Calculated properties

HNa₂SbSr (space group P4/mmm)
functional: vdW-DF2
remark: without LO-TO splitting
highest optical phonon frequency at Γ: 720 cm^-1

Ge₂NbTaZr₂ (space group Immm), under biaxial strain of +3% in the (001) plane, other dimensions fixed
functional: DFT (r2SCAN)
remark: without LO-TO splitting
highest optical phonon frequency at Γ: 240 cm^-1

As₄MgPb₂Zn (space group I4̄), uniaxial [100] strain of +2.4%
functional: PET-OMat-S (machine-learned potential)
remark: without LO-TO splitting
highest optical phonon frequency at Γ: 278 cm^-1

Pt₃SSe₂Te₃ (space group P3m1)
functional: HSE06+D3(BJ)
remark: without LO-TO splitting
highest optical phonon frequency at Γ: 299 cm^-1

AsCa₂PS₆ (space group R3)
functional: HSE06+D3
remark: without LO-TO splitting
highest optical phonon frequency at Γ: 586 cm^-1

CdHg₂SSe₂ (space group Cmc2₁)
functional: DFT (r2SCAN)
remark: without LO-TO splitting
highest optical phonon frequency at Γ: 270 cm^-1

stannite CZTS
functional: optB88-vdW
remark: without LO-TO splitting
highest optical phonon frequency at Γ: 315 cm^-1
experimental value: Cu2ZnSnS4 (I-4): highest zone-centre phonon = 352 cm⁻¹ (single crystal, polarised Raman scattering)

AuInTe₄ (space group C2/m)
functional: DFT (r2SCAN)
remark: without LO-TO splitting
highest optical phonon frequency at Γ: 178 cm^-1

CaCdAl8O14 (space group C2), +1.5% uniaxial strain along [010], other dimensions held
functional: DFT (r2SCAN)
remark: without LO-TO splitting
highest optical phonon frequency at Γ: 915 cm^-1

AlAs₂B₃P₂ (space group P3m1), ε_biax = +1% in the (0001) plane
functional: PET-OMat-S (machine-learned potential)
remark: without LO-TO splitting
highest optical phonon frequency at Γ: 726 cm^-1

S₂SeTeZn₄ (space group I4̄), ε_biax = +1% in the (100) plane
functional: DFT (PBEsol)
remark: without LO-TO splitting
highest optical phonon frequency at Γ: 302 cm^-1

Cd₃Mg₂S₃Te₂ (space group R3m), uniaxial [112̄0] strain of +0.8%
functional: DFT (PBEsol)
remark: without LO-TO splitting
highest optical phonon frequency at Γ: 361 cm^-1

SSeSi (space group C2/m), at 3 gigapascals
functional: rVV10
remark: without LO-TO splitting
highest optical phonon frequency at Γ: 551 cm^-1

Sb₄Se₃ (space group R3̄m)
functional: PET-OMat-S+D3(BJ) (machine-learned potential)
remark: without LO-TO splitting
highest optical phonon frequency at Γ: 187 cm^-1

YScPdAg (space group Amm2)
functional: DFT (PBEsol)
remark: without LO-TO splitting
highest optical phonon frequency at Γ: 211 cm^-1

GeSi₆Sn (space group Pmm2)
functional: DFT (r2SCAN)
remark: without LO-TO splitting
highest optical phonon frequency at Γ: 483 cm^-1